1. orthorhombic YMnO3 (Pnma): r2SCAN meta-GGA max. atomic moment 3.23 Bohr magnetons, net magnetization 0.00 T, energy of the lowest non-ferromagnetic order relative to the ferromagnetic state -6 meV per magnetic atom; vs experiment: ordered moment 3.89 μB (for Mn, the amplitude of a sinusoidal modulation, at 1.7 K, by neutron diffraction, on a polycrystal); YMnO3 (hexagonal, P63cm): saturation moment per atom 0.04 μB (in a saturating field, average per Mn over oxygen-deficient strained film on Al2O3 with coexisting ferromagnetic and antiferromagnetic regions, SQUID magnetometry)
2. Mg2Nb2VO8 (#15): r²SCAN+U, with HSE06's ε∞ highest Γ-point phonon frequency including LO–TO splitting 840 cm^-1, static birefringence 0.848
3. HfZr3 (P63/mmc): linear response in r²SCAN electron-phonon coupling parameter λ_el-ph 0.47
4. CsZnScS3 (Cmcm): r²SCAN+rVV10 net magnetization 0.00 μB/atom
5. Mg2CoZn3 (#166): r2SCAN meta-GGA shear modulus μ 58 GPa, Young's modulus of elasticity 141 GPa
6. Sc3Ni3Zn (#63): r2SCAN meta-GGA formation enthalpy -0.46 eV atom⁻¹
7. La4Pt2I3 (#164): Boltzmann equation in r²SCAN+rVV10 (remark: without scattering by electrons; metallic, and in good metals electrons carry most of the heat; the lattice part leaves out scattering by electrons, so may be too high) ratio of κ_L in the most conductive direction to that in the least conductive at 300 K (Boltzmann transport, r²SCAN) 6.06, minimum over directions of the lattice thermal conductivity (LTC) at 300 K using r²SCAN with a dispersion correction 0.345 W m⁻¹ K⁻¹, average lattice thermal conductivity at 300 K from the Boltzmann transport equation with r2SCAN 1.51 W m⁻¹ K⁻¹
8. HfH2Te (#166): r²SCAN+rVV10 density 8.76 g/cm3, decomposition energy ΔE_d (compound minus competing phases) -43 meV atom⁻¹, cohesive energy 4.09 eV atom⁻¹
9. NaRhTe2 (#164): r²SCAN, intrinsic part, bands filled at 300 K σ_SH (r2SCAN, spin ∥ spin current) 10 ħ/e S/cm, intrinsic spin Hall conductivity calculated with r²SCAN -2 ħ/e S/cm
10. InAl2As3 (Cc): r²SCANh calculated electronic band gap 2.22 eV
11. Mn5O8 (#12): r2SCAN meta-GGA lowest Γ-point optical vibrational wavenumber 175 cm^-1
12. HgZn3Se4 (#31): r²SCAN+rVV10 incompressibility 64 GPa
13. tetragonal spinel Mn2TiO4: r²SCAN+U V/N 11.7 Å3/atom; vs experiment: volume 11.64 Å³/atom (diffraction)
14. Ba3Nb16O23 (#65): r2SCAN meta-GGA average interband ε_2 from 800 to 2500 nm 14.8, volume-normalized absorption cross-section of a small spherical particle in water, averaged over λ = 700–1350 nm 6.5 μm² per μm³, volume-normalized absorption cross-section of a small spherical particle in water, averaged over λ = 400–700 nm 18.1 μm² per μm³
15. Ag3InGa2Se6 (#82): HSE06 hybrid DFT calculated E_g (direct) 1.23 eV
16. LiYPtSn (#216), element: Sn: r²SCAN+rVV10, calibrated isomer shift δ(¹¹⁹Sn) 1.49 mm/s